{"formula": "HoPd3S4", "sg": "Pm-3n", "xc": "r2SCAN meta-GGA", "density [g/cm^3]": 6.89, "formation energy with respect to competing phases [meV per atom]": 9, "density of states at the Fermi energy [per eV per atom]": 0.42}
{"formula": "ordered Sc0.25Al0.75N", "sg": "Amm2, No. 38", "xc": "r2SCAN meta-GGA", "density [g/cm^3]": 3.31, "formation energy with respect to competing phases [meV per atom]": 201, "atomisation energy per atom [eV atom⁻¹]": 5.81}
{"formula": "Hf2MgN3", "sg": "C2/m, No. 12", "xc": "r2SCAN meta-GGA", "G [GPa]": 170, "tensile modulus [GPa]": 410}
{"formula": "enargite-type copper selenophosphate", "case": "P self-interstitial", "xc": "the study of a defect (r²SCAN, against HSE06's band edges)", "ΔEf of the defect at midgap under optimal growth conditions for its formation [eV]": 1.55, "midgap interstitial formation energy E_form relative to the elemental phase [eV]": 1.44}
{"formula": "AgSbSeO2F6", "sg": "P21/c, No. 14", "xc": "HSE06 hybrid DFT", "theoretical Eg [eV]": 3.09}
{"formula": "HgCu2SiSeS3", "sg": "Cm, No. 8", "xc": "DD-r²SCANH with spin-orbit coupling", "Eg^dir − Eg (DD-r2SCANH) [eV]": 0.00}
{"formula": "Ru3V2Mg", "sg": "P4/mmm, No. 123", "xc": "r²SCAN+rVV10", "compression modulus [GPa]": 201}
{"formula": "Cu2TmGe2(103)", "sg": "I4/mmm, No. 139", "xc": "r2SCAN meta-GGA", "electron work function [eV]": 4.24}
{"formula": "NbLaSi3", "sg": "P63/mmc, No. 194", "xc": "r2SCAN meta-GGA", "ΔEf [eV atom⁻¹]": -0.68}
{"formula": "YTaP2O12Se", "sg": "Cc, No. 9", "xc": "HSE06 hybrid DFT", "theoretical Eg [eV]": 4.55}
{"formula": "VYB4(010)", "sg": "Pbam, No. 55", "xc": "r2SCAN meta-GGA", "surface energy per unit area [J m⁻²]": 2.80}
{"formula": "Hf3ScN4", "sg": "Cmmm, No. 65", "xc": "r2SCAN meta-GGA", "compression modulus [GPa]": 264}
{"formula": "Y3O4Br", "sg": "Cmcm, No. 63", "xc": "an estimate of Ce³⁺'s light (r²SCAN+U ΔSCF and a learned potential's force constants)", "Ce(III) luminescence Stokes shift (est.) [eV]": 0.20, "predicted full width at half maximum of each of the two Ce³⁺ emission sub-bands at room temperature [meV]": 198}
{"formula": "Cu3BaO4", "sg": "Cmmm, No. 65", "xc": "r²SCAN+rVV10", "theoretical Eg [eV]": 0.58}
{"formula": "Zr2HfC2", "sg": "C2/c, No. 15", "case": "interstitial Al", "xc": "r2SCAN meta-GGA", "binding energy Eb of one inserted Al atom [eV]": -2.39, "single-Al insertion potential [V]": -0.80, "relaxation volume of one Al interstitial [Å³]": 16.4, "net cell magnetic moment change ΔM for one added Al atom [Bohr magnetons]": 0.00}
{"formula": "Zn2Na2S3", "sg": "P21/c, No. 14", "xc": "r²SCAN+rVV10", "G [GPa]": 17, "tensile modulus [GPa]": 44}